1. orthorhombic ZnSnP2 in Fdd2, no. 43: DFT-PBEsol mean electron effective mass 0.07 electron masses
2. wurtzite-derived MgGeN2(010) surface, 10.0 Å thick film: DFT-PBE electron affinity 3.28 eV
3. rhombohedral CoCuSi4 in R-3m, no. 166: DFT-PBE volume 13.8 Å³ per atom
4. IrPtCu2Al8 in P422: PET-MAD-S 1.6 (machine-learned potential) bulk modulus 124 GPa
5. orthorhombic Na5LiC6(010) surface in Imm2, no. 44, 6.1 Å thick film: DFT-r2SCAN surface energy 0.46 J/m²
6. TiPt3, (111) film, about 9 Å thick, with Ir for the outermost Pt: DFT-PBEsol work function 5.32 eV
7. monoclinic Ga5PAs2Sb2 in Cm, no. 8: DFT-PBEsol lattice constant a 7.109 Å, lattice constant b 4.104 Å, lattice constant c 16.93 Å
8. CrP in P63/mmc: DFT (LDA) formation energy -0.63 eV per atom [observed: CrP (Pnma): formation enthalpy = -124.2 kJ/mol (298.15 K, chemical vapour transport equilibria)]
9. orthorhombic HfW2TiO8(010) surface in Cmmm, no. 65, 3.4 Å thick film: DFT-r2SCAN work function 4.79 eV
10. monoclinic CdMgHg2STe3 in Pm, no. 6: MACE-MPA-0 (machine-learned potential) transverse speed of sound in a polycrystal 1.531 km/s, elastic Debye temperature 158.3 K
11. NiAs-type CrSb(10-10) surface, 10.4 Å thick film: DFT (LDA) (remark: doubtful: it includes the strain energy of another functional's geometry) surface energy 1.29 J/m²
12. chalcopyrite-type ZnSnSb2(110) surface, 6.6 Å thick film: AM05 surface energy 0.53 J/m²
13. hexagonal LiNbO2 in P63/mmc, no. 194: WC theoretical widest gap near the Fermi level 1.651 eV, theoretical gap between filled and empty levels 1.651 eV
14. orthorhombic Cd2SeS(100) surface in Pmn21, no. 31, 8.6 Å thick film: HSE06@PBE electron affinity 4.14 eV
15. tetragonal CuNi3Zn4 in I4/mmm, no. 139, silver on the nickel site (next to 4 Ni and 8 Zn), biaxial ε_∥ = +1.6% on (001), 16.7% Ag: r²SCAN+rVV10 density of states within about 0.4 eV of the Fermi level 0.391 states/eV per atom
16. rhombohedral Mn2Co4TlGa in R-3m, no. 166, iron on the manganese site, 1 of 8 replaced: DFT-r2SCAN net spin moment of the cell 44.38 μB, largest spin moment on one atom 3.267 μB
17. Ga2AlSb3 in P3m1, neutral Al interstitial, 24-atom cell, from the pure elements: DFT-PBEsol (remark: doubtful: it includes the strain energy of another functional's geometry) formation energy 1.09 eV
18. tetragonal PtNiGeSi(110) surface in P4mm, no. 99, 4.8 Å thick film: DFT-PBE surface energy 0.69 J/m²
19. tetragonal MgZnO2(110) surface in P4/mmm, no. 123, 6.4 Å thick film: PET-OMAD-S (machine-learned potential) surface energy 0.82 J/m²
20. monoclinic Ni2Al5 in C2/m, no. 12, neutral aluminum vacancy (next to 8 Al and 5 Ni), supercell size: 28 atoms: DFT-PBEsol density of states within about 0.4 eV of the Fermi level 0.361 states/eV per atom
21. TiNiSi2 in P4/mmm: DFT-PBE density of states within about 0.4 eV of the Fermi level 0.497 states/eV per atom
22. cubic LaB6 in Pm-3m, no. 221, aluminum on the boron site, 8.33% Al doping: PBE+D4 density of states within about 0.4 eV of the Fermi level 0.147 states/eV per atom
23. monoclinic WMoSi4 in C2/m, no. 12, neutral tungsten vacancy, 36-atom supercell, elemental reference states: DFT-PBEsol formation energy 3.33 eV
24. Y2Ga2AlInN6 in P1: DFT-PBE mean electron effective mass 0.35 electron masses
25. orthorhombic KFeCl3(001) surface in Pnma, no. 62, 7.1 Å thick film: DFT-PBEsol mean distance to the nearest neighbour 2.514 Å, distance between the film's outermost nuclei 5.712 Å, shortest distance between two atoms 2.319 Å
26. trigonal SnSi3 in P-3m1, no. 164, phosphorus on the silicon site (next to 4 Si), 1 of 24 replaced: DFT-PBEsol theoretical gap between filled and empty levels 0.000 eV
27. hexagonal SnC in P63mc, no. 186, neutral carbon vacancy (site 2 of 2), 32-atom simulation cell, C-rich chemical potentials: DFT-PBEsol (remark: doubtful: it includes the strain energy of another functional's geometry) formation energy 0.28 eV
28. Ti4S4TeSe3 in P3m1, sheet, 1 layer: r²SCAN+D3(BJ)-ATM+SOC density of states within about 0.2 eV of the Fermi level 0.230 states/eV per atom
29. hexagonal Ag4BC3 in P-6m2, no. 187: LAK (remark: doubtful: it includes the strain energy of another functional's geometry) energy of mixing from AgB and AgC in the P63/mmc structure -26.11 meV/atom
30. monoclinic Hf2TiN3 in P2/m, no. 10, carbon on the nitrogen site (site 4 of 4), 1 of 12 replaced: DFT-PBE density of states within about 0.4 eV of the Fermi level 0.341 states/eV per atom
31. monoclinic Ge3Sn2SiN8 in C2, no. 5: DFT-PBEsol volume 12.1 Å³ per atom
32. HfWCN in P3m1, S substituting for N, 25% S: DFT-PBEsol lattice constant a 3.014 Å, lattice constant c 5.898 Å, mean distance from the doped site to its 6 nearest neighbours 2.372 Å, change in volume per atom 5.471 %